{"compound": "Ru2WTi", "space_group": "P4/mmm, No. 123", "method": "MACE-MPA-0 (machine-learned potential)", "shear modulus (Hill average) [GPa]": 122.4, "Young's modulus (Hill average) [GPa]": 320.4, "elastic constant C11 [GPa]": 436.9, "elastic constant C12 [GPa]": 145.7, "elastic constant C13 [GPa]": 219.4, "elastic constant C33 [GPa]": 496.4}
{"compound": "ZnO", "expt.": "shear modulus 45.5 GPa (298 K, isotropic average from single-crystal elastic constants), Young's modulus 120 GPa (303 K), transverse speed of sound 2.95 km/s (zincite), Debye temperature 415.8 K (wurtzite, single crystal, 293 K, from elastic constants, ultrasonic pulse)", "method": "vdW-DF-cx", "shear modulus (Hill average) [GPa]": 35.13, "Young's modulus (Hill average) [GPa]": 97.63, "energy relative to the zinc blende structure [meV/atom]": -15.07, "transverse speed of sound in a polycrystal [km/s]": 2.505, "elastic Debye temperature [K]": 367.5}
{"compound": "Sb4Te2Se", "space_group": "R-3m", "method": "PET-MAD-S 1.6 (machine-learned potential)", "remark": "doubtful: it relaxed to a cell whose proportions differ from the given one's by over 8%", "shear modulus (Hill average) [GPa]": 14.01, "Young's modulus (Hill average) [GPa]": 34.48, "elastic constant C11 [GPa]": 63.41, "elastic constant C12 [GPa]": 18.50, "elastic constant C13 [GPa]": 13.82, "elastic constant C33 [GPa]": 16.77}
{"compound": "MgCd2HgSe4", "space_group": "Amm2", "method": "PET-MAD-S 1.6 (machine-learned potential)", "shear modulus (Hill average) [GPa]": 15.40, "Young's modulus (Hill average) [GPa]": 41.69}
{"compound": "Mo7Ag", "space_group": "C2/m", "method": "EAM (force field)", "shear modulus (Hill average) [GPa]": 107.9, "Young's modulus (Hill average) [GPa]": 277.1}
{"compound": "AlGa2As3", "space_group": "P3m1, No. 156", "system": "in the unit cell of In2AlAs3", "method": "PET-OMat-S (machine-learned potential)", "shear modulus (Hill average) [GPa]": 33.17, "Young's modulus (Hill average) [GPa]": 71.43, "elastic constant C11 [GPa]": 75.92, "elastic constant C12 [GPa]": 6.56, "elastic constant C13 [GPa]": 2.46, "elastic constant C33 [GPa]": 78.35}
{"compound": "Ca3SiS", "space_group": "Pm-3m, No. 221", "method": "PET-OMAD-S (machine-learned potential)", "shear modulus (Hill average) [GPa]": 31.19, "Young's modulus (Hill average) [GPa]": 76.11, "elastic constant C11 [GPa]": 125.1, "elastic constant C12 [GPa]": 5.44, "elastic constant C44 [GPa]": 19.53}
{"compound": "Ru4GeSi3", "space_group": "R3, No. 146", "method": "PET-OMat-S (machine-learned potential)", "shear modulus (Hill average) [GPa]": 82.38, "Young's modulus (Hill average) [GPa]": 215.4, "elastic constant C11 [GPa]": 318.6, "elastic constant C12 [GPa]": 132.8, "elastic constant C13 [GPa]": 109.5, "elastic constant C33 [GPa]": 334.7}
{"compound": "ZnSiN2", "space_group": "P-6m2, No. 187", "method": "PET-OMAD-S (machine-learned potential)", "shear modulus (Hill average) [GPa]": 74.28, "Young's modulus (Hill average) [GPa]": 199.4, "elastic constant C11 [GPa]": 279.8, "elastic constant C12 [GPa]": 206.1, "elastic constant C13 [GPa]": 150.1, "elastic constant C33 [GPa]": 323.6}
{"compound": "Ti2CoZnCa6O12", "space_group": "R32, No. 155", "method": "SevenNet-l3i5 (machine-learned potential)", "shear modulus (Hill average) [GPa]": 45.87, "Young's modulus (Hill average) [GPa]": 120.8, "elastic constant C11 [GPa]": 170.3, "elastic constant C12 [GPa]": 93.74, "elastic constant C13 [GPa]": 55.27, "elastic constant C33 [GPa]": 242.8}
{"compound": "rutile HfO2", "space_group": "P42/mnm", "expt.": "HfO2 (P21/c): shear modulus 109.2 GPa (powder, sonic resonance at room temperature); HfO2 (monoclinic, P21/c): Young's modulus 246 GPa (ceramic, 298 K)", "method": "DFT (PBEsol)", "shear modulus (Hill average) [GPa]": 101.9, "Young's modulus (Hill average) [GPa]": 265.9, "elastic constant C11 [GPa]": 276.8, "elastic constant C12 [GPa]": 203.1, "elastic constant C13 [GPa]": 158.3}
{"compound": "Ga5P4As", "space_group": "I-4m2", "method": "GFN1-xTB (tight binding)", "shear modulus (Hill average) [GPa]": 37.44, "Young's modulus (Hill average) [GPa]": 94.60, "elastic constant C11 [GPa]": 123.0, "elastic constant C12 [GPa]": 28.05, "elastic constant C13 [GPa]": 49.01, "elastic constant C33 [GPa]": 101.5}